First-principles data

Crystal  Symmetry  Case  Method  Remark  Result  experiment
Ge1 Si1 Ti1  C2/c  -  r2SCAN  -  volume per atom 14.9 Å^3/atom  -
Bi3 Sb1 Se3 Te3  -  two-dimensional (2D) nanosheet  PBEsol  -  average nearest-neighbor distance ⟨dNN⟩ 2.903 Å; separation of the outermost nuclei along the surface normal 7.620 Å; a 4.200 Å; b-axis lattice constant 7.246 Å; Te–neighbour distance averaged over the 3 closest atoms 3.052 Å; Se–neighbour distance averaged over the 3 closest atoms 2.917 Å  -
(110)-oriented Hf1 N2 Ti1 surface  P4/mmm  6.6 Å thick film  PBEsol  -  WF 2.50 eV  -
Ag1 Pd2 Sn2  P3m1  neutral tin on the palladium site (Sn_Pd) (next to 3 Ag, 3 Pd and 5 Sn), 30-atom supercell  PBEsol  -  avg. 1NN radial relaxation around the defect (+ outward, − inward) 0.078 Å; max. displacement of host atoms 0.300 Å  -
(0001)-oriented hcp Cu surface  P6_3/mmc  6.2 Å thick film  r2SCAN  -  surface energy per unit area 1.59 J/m^2  Cu (Fm-3m): mean surface energy 1.725 J/m²
Ge1 Se3 Sn3 Te1  Cm  -  PET-OMat-S (machine-learned potential)  -  highest Γ-point phonon frequency of the simulation cell 166.3 cm^-1; energy of mixing ΔE_mix (reference states: Sn3GeTe4 and Sn3GeSe4, both in space group R3m) 9.393 meV/atom  -
Ba1 Cl1 P1 Sn1  R3m  two-dimensional (2D) nanosheet, 1L  HSE06  -  calculated minimum direct energy gap 1.802 eV  -
SrAuSi3  I4mm  neutral Sr vacancy, 25-atom cell  PBEsol  -  DOS within ~0.4 eV of EF 0.331 states/eV per atom  -
(001)-oriented beta-TaNO surface  P2_1/c  5.1 Å thick film  PBE  doubtful: it includes the strain energy of another functional's geometry  surface energy per unit area 1.32 J/m^2  -
(110)-oriented Hf1 Si4 Ti1 surface  F222  8.5 Å thick film  rev-vdW-DF2  doubtful: it includes the strain energy of another functional's geometry  surface energy per unit area 2.35 J/m^2  -
Fe1 I2  -  gallium on the iron site (Ga_Fe) in a sheet, 25% Ga-doped, at an in-plane biaxial strain of +0.5%  r2SCAN  not the ground state  spin polarisation in the vicinity of the Fermi level -58.34 %; total spin magnetic moment of the cell 11.16 μ_B; maximum local spin moment 3.447 μ_B  -
Hf1 Se4 Sn1  P2/m  two-dimensional (2D) nanosheet, 2 layers thick  PBE  -  DOS within ~0.2 eV of EF 0.222 states/eV per atom  -
Br1 Cl2 Cs1 Pb1  P4/mmm  -  PBEsol  -  calculated VBM–CBM gap 1.52 eV  Br1 Cl2 Cs1 Pb1 (alloy, Pnma): band gap 2.88 eV
C6 Hf1 Nb2 Ta2 Ti1  P3m1  tungsten on the hafnium site (W_Hf), substitution level 1/4  PBEsol  -  DOS within ~0.4 eV of EF 0.326 states/eV per atom  -
ZrSn3Se8  P-3m1  S substituting for Se (next to 3 Sn), 1 in 24  PET-OMAD-S+D3(BJ) (machine-learned potential)  -  substitution energy -0.30 eV  -
Cu7 Ni1  Fm-3m  -  SCAN  -  DOS within ~0.4 eV of EF 0.345 states/eV per atom  -
Al2O3  R3m  (11-20) surface, 4.5 Å film  SCAN  -  CBM depth below vacuum 3.15 eV  Al2O3 (phase not stated): electron affinity 1.35 eV
Ge1 O8 Si1 Sn2  Cmmm  -  vdW-DF-cx  -  calculated widest band gap in the vicinity of the Fermi level 1.571 eV; calculated gap between the highest occupied and lowest unoccupied levels 1.571 eV  -
alpha-GeSe  Pnma  sheet, 1 layer  rev-vdW-DF2  -  E_vac − E_VBM 4.68 eV  GeSe (orthorhombic (GeS-type, Pnma)): ionisation energy 5.47 eV (photoemission)
(100)-oriented Ge1 Si1 surface  Pmma  4.0 Å thick hydrogen-passivated film  HSE06@PBE  -  E_vac − E_VBM 5.43 eV  -
MnGe  P213  (001) surface, 4.8 Å film  PBE  -  net magnetic moment μ 1.42 Bohr magnetons per atom  -
Hf3 S8 Ti1  P-3m1  two-dimensional (2D) nanosheet, 2 layers thick  LDA  -  E_vac − E_VBM 6.34 eV  -
Hf3 P8 Si3  C2  neutral phosphorus-site vacancy (V_P) (site 4 of 4), 28-atom supercell  r2SCAN  -  avg. 1NN radial relaxation around the defect (+ outward, − inward) 0.123 Å; max. displacement of host atoms 0.299 Å  -
WMoGe2Si2  P4mm  Nb substituting for W, 1 in 4  MACE-MPA-0 (machine-learned potential)  -  substitution energy -0.76 eV  -
PdSe2  Pa-3  -  PET-MAD-S 1.6 (machine-learned potential)  -  volume per atom 20.5 Å^3/atom  PdSe2 (Pbca): volume 21.20 Å³/atom (diffraction)
(11-20)-oriented Cd4 S3 Te1 surface  R-3m  5.8 Å thick film  r2SCAN  -  surface energy per unit area 0.71 J/m^2  -
TiWCN  P3m1  -  MACE-MPA-0 (machine-learned potential)  -  volume per atom 10.1 Å^3/atom  -
RhTe2  Pnnm  -  PBEsol  -  DOS within ~0.2 eV of EF 0.744 states/eV per atom  -
Ga1 Ge1 O7 Sc1 Si1  P1  -  PBEsol  doubtful  mh* (harmonic average over directions) 2.952 m₀  -
Lu1 O1 Rb1 S1  R3m  -  PBE+D3(BJ)  -  conduction-band effective mass 0.37 m₀  -
stannite-type Cu2ZnSnS4  -  indium on the tin site (In_Sn), substitution level 1/4  PBEsol  -  calculated gap between the highest occupied and lowest unoccupied levels 0.000 eV  -
C1 N5 Nb5 Zr1  P3m1  oxygen on the nitrogen site (O_N) (site 5 of 5), dopant: O, 5%  PBEsol  -  a 3.001 Å; c 16.52 Å; ⟨dNN⟩ (dopant site, 6-fold coordination) 2.268 Å; lattice volume change on a per-atom basis 0.045 %  -